* MgTiNi₄ in F4̄3m, no. 216: revTPSS density of electronic states g(E) within roughly 0.2 eV on either side of the Fermi level 0.708 states/eV per atom
* Zr2NbReS8 in Imm2: r2SCAN+D3(BJ) longest Nb–neighbour distance in the first coordination sphere 2.499 Å
* SrAcFeO4 in I4mm, spins parallel: PBEsol unit cell dimension a 3.792 Å, unit-cell parameter c 13.10 Å, crystallographic density D_x 7.663 g/cm³, average distance from each atom to its closest neighbor 2.152 Å
* yttrium monotelluride in P6̄m2, no. 187: r2SCAN average volume per atom 30 Å3/atom [experimental value: YTe (Fm-3m): volume 28.30 Å³/atom (diffraction)]
* Pt3SiGe4 in Pm: PBEsol bulk modulus K 130 GPa
* Ra₄SrTe₅ in R3̄m, no. 166: PET-MAD-S 1.6 (machine-learned potential) polycrystalline shear modulus in the Voigt-Reuss-Hill approximation 13.95 GPa, Young's modulus E in the Hill approximation 35.51 GPa, elastic stiffness constant C11 44.37 GPa, elastic stiffness constant C12 14.07 GPa, elastic stiffness constant C13 20.15 GPa, elastic stiffness constant C33 37.35 GPa
* InSnBi in I4mm, no. 107: mBEEF density of electronic states g(E) within roughly 0.2 eV on either side of the Fermi level 0.518 states/eV per atom, average v_F 10.65 10⁵ m/s
* Yb4SiSe3 in Cmmm: PET-OMat-S (machine-learned potential) average volume per atom 23 Å3/atom
* Hf₂TaS₅Te in P3m1, no. 156: rVV10 heat of formation -1.3 eV/atom
* Sr₃In₄O₉ in R32, no. 155: r2SCAN effective mass of electrons 0.31 m_0
* Mg₂SnS₄ in I4̄2m, no. 121, +3.6% biaxial strain parallel to (100): LDA average volume per atom 24 Å3/atom
* cobalt monoboride in I4₁/amd, no. 141, +1% biaxial strain parallel to (001): MACE-MPA-0 (machine-learned potential) average volume per atom 8 Å3/atom [experimental value: unstrained CoB (Pnma): volume 7.86 Å³/atom (diffraction)]
* YPt2Zn3 in P6/mmm: r2SCAN (remark: doubtful) density of electronic states g(E) within roughly 0.2 eV on either side of the Fermi level 0.443 states/eV per atom
* MnPt₉Au₂ in P4/mmm, no. 123, +0.75% biaxial strain parallel to (100): r2SCAN magnetization M 0.4 μ_B/atom
* CdMg₅ in P6̄2m, no. 189: BEEF-vdW average volume per atom 23 Å3/atom
* V₅RuGe₂ in P4̄m2, no. 115: HSE03 softest optical mode frequency at q = 0 (negative if unstable) 148.2 1/cm
* MgIn₂SnO₆ in P3̄m1, no. 164, lattice parameters set to MgGa₂SnO₆ values: HSE06+D3 computed band-gap energy 2.4 eV
* Nb₂V₂Cr₆CoNi in P2/m, no. 10: SCAN+rVV10 density of electronic states g(E) within roughly 0.4 eV on either side of the Fermi level 1.245 states/eV per atom
* K₂Na₂PoTe in P4/nmm, no. 129: PET-MAD-S 1.6+D3(BJ) (machine-learned potential) heat of formation -1.2 eV/atom
* Pd₂In₃ in P3̄m1, no. 164, +1.2% biaxial strain parallel to (0001): r2SCAN perpendicular strain ε_⊥ along the (0001) normal -0.796 %
* Pb3GeS3Se in R3m: PET-OMAD-S (machine-learned potential) softest optical mode frequency at q = 0 (negative if unstable) -61.63 1/cm
* BaMn₃O₄ in Cmmm, no. 65: r2SCAN largest on-site spin moment 4.073 μ_B
* Rb₂PbCd₂Se₄ in C2/m, no. 12, at 6 GPa: M05 lowest photon energy hν with α ≥ 10 μm⁻¹ 4.005 eV, optical reflectance for 589 nm light 18.53 %, RI at 589 nm 2.512, optical extinction coefficient at a wavelength of 589 nm 0.000, RI at 193 nm 2.375, optical extinction coefficient at a wavelength of 193 nm 1.926
* hexalithium uranate in R3̄m, no. 166, +2% biaxial strain parallel to (0001): r2SCAN+D4 softest optical mode frequency at q = 0 (negative if unstable) 60.93 1/cm, mean clamped-ion dielectric constant 3.033, static refractive index n(0) averaged over directions 1.742, n_e − n_o -0.077
* SrPdMnGe2 in I-4m2: vdW-DF density of electronic states g(E) within roughly 0.2 eV on either side of the Fermi level 0.475 states/eV per atom, spin polarization around the Fermi energy 22.88 %, largest on-site spin moment 3.171 μ_B
* TaPt₆Ge in P4/mmm, no. 123: PET-MAD-S 1.6 (machine-learned potential) heat of formation -0.5 eV/atom
* Ti6Co5Ir in Immm, +2% uniaxial strain along [010]: PBEsol density of electronic states g(E) within roughly 0.4 eV on either side of the Fermi level 1.085 states/eV per atom, spin polarization around the Fermi energy 15.50 %, largest on-site spin moment 0.963 μ_B, elastic strain energy 2.420 meV/atom, stress along the uniaxial loading direction (positive for tension) 2.487 GPa
* La₃NbO₇ in Cmcm, no. 63: WC computed band-gap energy 3.0 eV [experimental value: La3NbO7 (phase not stated): band gap 3.9 eV (powder)]
* MgPb₃Sn₂S₆ in P3m1, no. 156, -1% biaxial strain parallel to (0001): PBEsol elastic strain energy 1.357 meV/atom, average in-plane normal stress (+ tensile, − compressive) -0.801 GPa
* Ti₂SnSe₆ in P3̄1m, no. 162, at 0.5 GPa: TPSS density of electronic states g(E) within roughly 0.2 eV on either side of the Fermi level 0.317 states/eV per atom
* Mg₄PtCu₃ in P4/mmm, no. 123: r2SCAN-L average volume per atom 15 Å3/atom
* BaVMnP₂ in I4̄m2, no. 119: rVV10 (remark: doubtful) density of electronic states g(E) within roughly 0.2 eV on either side of the Fermi level 0.582 states/eV per atom, spin polarization around the Fermi energy -38.51 %, polycrystalline shear modulus in the Voigt-Reuss-Hill approximation 35.87 GPa, Young's modulus E in the Hill approximation 89.82 GPa, elastic stiffness constant C11 89.05 GPa, elastic stiffness constant C12 36.52 GPa